Formula & Symmetry & System & Method & Remark & Result & measured \\
\hline
1:2 ordered perovskite Ba$_{3}$CaTa$_{2}$O$_{9}$ & - & oxygen-site sulfur (SO) (next to 1 Ta), 11.1% S substitution & r2SCANh & - & calculated widest gap near the Fermi level 3.599 eV; calculated gap between filled and empty levels 3.599 eV & - \\
wurtzite-derived Zn$_{2}$PN$_{3}$ & - & phosphorus-site germanium (GeP), 1 in every 6 substituted & hybrid DFT (HSE06) & - & calculated widest gap near the Fermi level 3.884 eV; calculated gap between filled and empty levels 0.000 eV & Zn2PN3 (Cmc21): optical gap 3.7 eV (at an unstated temperature, by diffuse reflectance spectroscopy, on a powder) \\
Tl2HgSiTe4 & I-42m & neutral Si vacancy, 32-atom cell & revPBE0 & - & calculated widest gap near the Fermi level 1.749 eV; calculated gap between filled and empty levels 1.749 eV & - \\
HfGe$_{2}$SiO$_{8}$ & C2/m, #12 & neutral oxygen vacancy (VO) (next to 2 Ge and 1 Si), supercell size: 24 atoms & hybrid DFT (HSE06) & - & calculated widest gap near the Fermi level 3.286 eV; calculated gap between filled and empty levels 3.286 eV & - \\
In3Ga5Te4Se4 & Pm & neutral Se-on-Te antisite (site 4 of 4), 32-atom cell & HSE06+D3(BJ) & - & calculated widest gap near the Fermi level 1.194 eV; calculated gap between filled and empty levels 1.194 eV & - \\
Ga$_{8}$N$_{7}$P & Cm, #8 & neutral nitrogen vacancy (VN) (site 5 of 5), supercell size: 32 atoms & hybrid DFT (HSE06) & - & calculated widest gap near the Fermi level 1.357 eV; calculated gap between filled and empty levels 0.000 eV & - \\
HgZn$_{3}$S$_{3}$Se & R3m, #160 & neutral selenium vacancy (VSe), supercell size: 32 atoms & hybrid DFT (HSE06) & - & calculated widest gap near the Fermi level 1.983 eV; calculated gap between filled and empty levels 1.983 eV & - \\
thortveitite-type Sc$_{2}$Ge$_{2}$O$_{7}$ & - & germanium-site rhenium (ReGe), 1 in every 6 substituted & hybrid DFT (HSE06) & - & calculated widest gap near the Fermi level 3.144 eV; calculated gap between filled and empty levels 2.128 eV; net spin moment of the cell 1 μB & - \\
In$_{3}$Ga$_{2}$Al$_{3}$As$_{8}$ & P222, #16 & indium-site tin (SnIn) (site 2 of 3), 1 in every 6 substituted & DFT (LDA) & - & calculated widest gap near the Fermi level 0.222 eV; calculated gap between filled and empty levels 0.000 eV & - \\
B-Nb$_{2}$O$_{5}$ & - & niobium-site platinum (PtNb), 1 in every 8 substituted & DFT (r2SCAN) & doubtful & calculated widest gap near the Fermi level 1.371 eV & undoped Nb2O5 (phase not stated): band gap 3.4 eV (approximate) \\
Sc$_{2}$In$_{3}$Ga$_{3}$N$_{8}$ & Cm, #8 & neutral indium vacancy (VIn) (site 2 of 3), supercell size: 32 atoms & optPBE-vdW & - & calculated widest gap near the Fermi level 0.266 eV; calculated gap between filled and empty levels 0.266 eV & - \\
Mg2Cd4Hg2AsTe7 & P1 & far pair & hybrid DFT (HSE06) & - & calculated widest gap near the Fermi level 1.358 eV; calculated gap between filled and empty levels 0.000 eV & - \\
ilmenite NiTiO3 & R-3 & Ag substituting for Ni, 1 in 8 & DD-r2SCANH & not the ground state & calculated widest gap near the Fermi level 2.565 eV; calculated gap between filled and empty levels 0.000 eV; net spin moment of the cell 15 μB; largest spin moment on one atom 1.726 μB & - \\
Sr$_{5}$CaO$_{6}$ & C2/m, #12 & oxygen-site phosphorus (PO) (site 2 of 2), 1 in every 24 substituted & hybrid DFT (HSE06) & - & calculated widest gap near the Fermi level 2.067 eV; calculated gap between filled and empty levels 1.427 eV; net spin moment of the cell 1 μB & - \\
Hg$_{6}$S$_{2}$Se$_{3}$Te & P$\bar{4}$m2, #115 & neutral mercury vacancy (VHg) (site 2 of 3), supercell size: 24 atoms & hybrid DFT (HSE06) & - & calculated widest gap near the Fermi level 0.566 eV; calculated gap between filled and empty levels 0.566 eV & - \\
Ag$_{3}$TeSe$_{3}$Br & R3m, #160 & selenium-site sulfur (SSe), 1 in every 12 substituted & DFT (r2SCAN) & - & calculated widest gap near the Fermi level 1.108 eV; calculated gap between filled and empty levels 1.108 eV & - \\
Sn4Ge9Si3 & P1 & - & hybrid DFT (HSE06) & - & calculated widest gap near the Fermi level 0.429 eV; calculated gap between filled and empty levels 0.429 eV & - \\
Mg$_{2}$AgAlS$_{4}$ & I$\bar{4}$2m, #121 & magnesium-site sodium (NaMg), 1 in every 10 substituted & DD-RSH-CAM & - & calculated widest gap near the Fermi level 3.519 eV; calculated gap between filled and empty levels 0.457 eV; net spin moment of the cell 1 μB; largest spin moment on one atom 0.080 μB & - \\
ordered Ga$_{0.5}$Al$_{0.5}$Sb & I$\bar{4}$2d, #122 & antimony-site arsenic (AsSb), 1 in every 16 substituted & evGW@r2SCAN & - & calculated widest gap near the Fermi level 1.190 eV; calculated gap between filled and empty levels 1.190 eV & - \\
Ba$_{2}$H$_{3}$I & P$\bar{3}$m1, #164 & neutral interstitial fluorine (F$_\text{i}$), supercell size: 24 atoms & WC & - & calculated widest gap near the Fermi level 1.229 eV; calculated gap between filled and empty levels 0.263 eV & - \\
perovskite CaTiO$_{3}$ & Pnma, #62 & oxygen-site phosphorus (PO) (5-fold site), 1 in every 24 substituted & hybrid DFT (HSE06) & - & calculated widest gap near the Fermi level 1.439 eV; calculated gap between filled and empty levels 1.439 eV; net spin moment of the cell 1 μB; largest spin moment on one atom 0.441 μB & undoped CaTiO3 (Pnma): band gap 3.5 eV (powder) \\
ordered Hf$_{0.75}$Ti$_{0.25}$O$_{2}$ & Pm, #6 & oxygen-site phosphorus (PO) (site 4 of 8), 1 in every 32 substituted & evGW@r2SCAN & doubtful & calculated widest gap near the Fermi level 1.615 eV & - \\
Al$_{3}$As$_{2}$Sb & Pm, #6 & aluminum-site beryllium (BeAl) (site 4 of 6), 1 in every 12 substituted & hybrid DFT (HSE06) & - & calculated widest gap near the Fermi level 1.210 eV; calculated gap between filled and empty levels 0.000 eV & - \\
ε-InSe & P-6m2 & Co substituting for In (site 2 of 2), 1 in 16 & r2SCAN+D3(BJ) & - & calculated widest gap near the Fermi level 0.261 eV; calculated gap between filled and empty levels 0.090 eV & undoped InSe (P-6m2): band gap 1.31 eV (4 K, near-band-edge photoluminescence peak) \\